Calculated properties

Formula  Space group  System  lab value  Method  Remark  Result
AgGa5S4Se4  P-42m  -  -  r2SCAN  -  volume 23.5 Å³ per atom
Ba2AgAu4As3  P-4m2  on the lattice of Ba2AgAu4Sb3  -  mBEEF  -  density of states within about 0.2 eV of the Fermi level 0.357 states/eV per atom
BaMgAu2V2O8  P-3  on the lattice of BaMgAg2V2O8  -  HSE06  -  mean distance to the nearest neighbour 1.893 Å; mean distance from the Au site to its 4 nearest neighbours 2.340 Å
LiRbTe  F-43m  -  -  LDA  doubtful  hole mass (harmonic mean over directions) 6.741 m_e
BaCa2P2  P-3m1  -  -  PBEsol on HSE06 bands with spin–orbit coupling  -  electron mobility at 300 K (mean over directions) 38.48 cm²/(V s); electron mobility at 300 K (in the basal plane) 41.62 cm²/(V s); electron mobility at 300 K (along c) 32.20 cm²/(V s)
AgGaTe2  I-42d  +1.2% shear strain between [100] and [001]  -  PBEsol  -  energy relative to the unstrained cell 0.330 meV/atom; shear stress 0.295 GPa
Au4In7Pd  P-43m  -  -  PBEsol  -  volume 22.4 Å³ per atom
Mg2GeSe4  Fd-3m  -  Mg2GeSe4 (orthorhombic, Pnma): band gap 2.02 eV (single crystal)  TASK  doubtful: the gap is so narrow that the bands may be crossed or inverted  theoretical band gap 0.11 eV
NbPt3  Pm-3m  -0.5% biaxial strain in the (001) plane  unstrained NbPt3 (P21/m): volume 15.35 Å³/atom (diffraction)  CHGNet 0.3.0 (machine-learned potential)  -  volume 16.0 Å³ per atom
PdInSn  P6_3mc  -  -  HSE06  -  density of states within about 0.2 eV of the Fermi level 0.296 states/eV per atom
cesium hexafluoroiodate(V) (CsIF6)  R-3  -2% biaxial strain in the (10-10) plane  -  vdW-DF3-opt2  -  theoretical band gap 4.01 eV
Co2TiSi2  I4/mmm  -  -  r2SCAN+SOC  -  volume 12.6 Å³ per atom
PbMoF6  R-3m  on the lattice of BaMoF6  -  TASK  -  net moment 0.25 μB per atom
MgMn3STe3  C2  -  -  PBEsol+SOC  -  net moment 0.00 μB per atom
IrCu  I4_1/amd  on the lattice of IrRh  -  rev-vdW-DF2  -  density of states within about 0.2 eV of the Fermi level 1.091 states/eV per atom; mean Fermi velocity 2.637 10⁵ m/s
Na2CdGeSeS3  Cm  -  -  DD-RSH-CAM  -  theoretical band gap 3.65 eV
Al5N2As3  I-4m2  -  -  r2SCAN-L  -  volume 16.8 Å³ per atom
Cs2Ag2HfSeS3  P1  -  -  LDA  doubtful: it includes the strain energy of another functional's geometry  energy of mixing from Cs2Ag2HfSe4 and Cs2Ag2HfS4 in the C222 structure 1.174 meV/atom
TiRu2RhAl2  Cmmm  +1.2% uniaxial strain along [010]  -  r2SCAN+SOC  -  theoretical band gap 0.00 eV
Na2SnCl4F2  C2/m  -  -  SG4  -  mean electron mass 0.62 electron masses
Na2AgBi  Cmcm  -  -  GW (G0W0 from r2SCAN)  -  theoretical band gap 0.73 eV
LaAlSeS  Pm  -1.6% biaxial strain in the (001) plane  -  HISS  -  volume 23.2 Å³ per atom
NbPt2  Immm  +0.8% biaxial strain in the (001) plane  -  r2SCAN+SOC  -  density of states within about 0.2 eV of the Fermi level 0.556 states/eV per atom; mean Fermi velocity 5.904 10⁵ m/s; energy relative to the unstrained cell 3.067 meV/atom; mean in-plane stress, positive in tension 3.779 GPa
CoPdAs  F-43m  -  -  PET-OMat-S (machine-learned potential)  -  bulk modulus 136 GPa
Si2S3Se  P1  -  -  BEEF-vdW  -  volume 29.2 Å³ per atom
MgHgSe2  I-42d  -  -  AM05  -  energy of formation -0.77 eV per atom
NaLiCdSnTe4  I-4  -  -  PBEsol  doubtful: the cell and its end members may not have kept one structure  energy of mixing from Na2CdSnTe4 and Li2CdSnTe4 in the I-4 structure -1.349 meV/atom
MgCu2GeTe4  I-42m  at 6 GPa  -  r2SCAN  -  lattice constant a 5.985 Å; lattice constant c 11.55 Å; density 5.898 g/cm³; mean distance to the nearest neighbour 2.528 Å; shortest distance from Ge to its first shell of neighbours 2.566 Å; longest distance from Ge to its first shell of neighbours 2.566 Å
rock-salt CaO  Fm-3m  -  volume 13.92 Å³/atom (300 K, diffraction)  PBEsol+D3(BJ)  -  volume 13.2 Å³ per atom
Mg3CdAs8  C222  -  -  HSE06  -  theoretical band gap 1.55 eV
RbLaSnBr6  P312  +2% biaxial strain in the (11-20) plane  -  HSE06  -  theoretical smallest direct gap 4.334 eV
hexagonal WC  P-6m2  -1.5% biaxial strain in the (11-20) plane  unstrained WC (P-6m2): volume 10.38 Å³/atom (diffraction)  PET-MAD-S 1.6 (machine-learned potential)  -  volume 10.3 Å³ per atom